Calculated properties

Ba2Sr2Zr3O8Se2 (I4/mmm)
functional: r2SCAN
G-modulus: 69 GPa
Young's modulus E: 168 GPa

Zn9In(CN2)10 (P1, no. 1)
functional: r2SCAN
G-modulus: 21 GPa
Young's modulus E: 58 GPa

CoSiN2 (Pna21, no. 33)
functional: r2SCAN+rVV10
G-modulus: 108 GPa
Young's modulus E: 279 GPa

BaPtSi (Cmce, no. 64)
functional: r2SCAN
G-modulus: 26 GPa
Young's modulus E: 69 GPa

BaTi(PO4)2 (C2/m, no. 12)
functional: r2SCAN
G-modulus: 46 GPa
Young's modulus E: 113 GPa

Lu3BiO6 (Ia-3)
functional: r2SCAN
G-modulus: 63 GPa
Young's modulus E: 167 GPa

BaSiC3 (P63/mmc, no. 194)
functional: r2SCAN
G-modulus: 62 GPa
Young's modulus E: 156 GPa

NaTbS2 (R-3m, no. 166)
functional: r2SCAN
G-modulus: 33 GPa
Young's modulus E: 82 GPa

CaPt8Cu18Ag4Zn (P4/mmm, no. 123)
functional: r2SCAN
G-modulus: 53 GPa
Young's modulus E: 142 GPa

Zn2BeTe3 (Imm2, no. 44)
functional: r2SCAN+rVV10
G-modulus: 30 GPa
Young's modulus E: 76 GPa

MoCoNi2 (Pmmn, no. 59)
functional: r2SCAN
G-modulus: 99 GPa
Young's modulus E: 260 GPa

rock-salt lanthanum monotelluride
functional: r2SCAN
G-modulus: 23 GPa
Young's modulus E: 62 GPa

Bi2O5 (C2/c)
functional: r2SCAN+rVV10
G-modulus: 50 GPa
Young's modulus E: 130 GPa

Hf8C5 (R-3m, no. 166)
functional: r2SCAN
G-modulus: 115 GPa
Young's modulus E: 283 GPa

Co2WN3 (Cm, no. 8)
functional: r2SCAN
G-modulus: 49 GPa
Young's modulus E: 133 GPa

Ti6ZnSb (Pm-3, no. 200)
functional: r2SCAN+rVV10
G-modulus: 63 GPa
Young's modulus E: 160 GPa

triiron silicide (Pm-3m, no. 221)
functional: r2SCAN
G-modulus: 79 GPa
Young's modulus E: 206 GPa
expt.: Fe3Si (Fm-3m): shear modulus 88 GPa (experimental value quoted from Rausch and Kayser), Young's modulus 203.07 GPa

Ca3Fe2Si3O12 (Ia-3d)
functional: r2SCAN+U
G-modulus: 88 GPa
Young's modulus E: 222 GPa
expt.: shear modulus 90 GPa (andradite garnet)

LuBeAlO4 (Pnma)
functional: r2SCAN
G-modulus: 98 GPa
Young's modulus E: 253 GPa

Gd4IrTe3 (P21/m, no. 11)
functional: r2SCAN+rVV10
G-modulus: 29 GPa
Young's modulus E: 74 GPa

WCo5NiAl (P4/mmm, no. 123)
functional: r2SCAN
G-modulus: 104 GPa
Young's modulus E: 265 GPa

Cs2BeSiTe4 (C2, no. 5)
functional: r2SCAN+rVV10
G-modulus: 7 GPa
Young's modulus E: 18 GPa

maslovite (BiPtTe)
functional: r2SCAN
G-modulus: 38 GPa
Young's modulus E: 100 GPa

CuTiRuO6 (P42nm, no. 102)
functional: r2SCAN
G-modulus: 64 GPa
Young's modulus E: 173 GPa

ZrOSe (P213, no. 198)
functional: r2SCAN+rVV10
G-modulus: 56 GPa
Young's modulus E: 147 GPa

SrAlSbO (P63mc, no. 186)
functional: r2SCAN+rVV10
G-modulus: 36 GPa
Young's modulus E: 89 GPa

BaSr4O5 (I4/m)
functional: r2SCAN+rVV10
G-modulus: 54 GPa
Young's modulus E: 136 GPa

La21As16Te8 (P-3m1, no. 164)
functional: r2SCAN+rVV10
G-modulus: 27 GPa
Young's modulus E: 68 GPa

La4IrCu2Si3HCl (R3m, no. 160)
functional: PBEsol
G-modulus: 40 GPa
Young's modulus E: 104 GPa

ZrPtGe (Pnma)
functional: r2SCAN
G-modulus: 89 GPa
Young's modulus E: 229 GPa

Ag2TaNiSe4 (P-42m, no. 111)
functional: r2SCAN
G-modulus: 12 GPa
Young's modulus E: 32 GPa

CaCu5-type YCu5 (P6/mmm)
functional: r2SCAN
G-modulus: 49 GPa
Young's modulus E: 130 GPa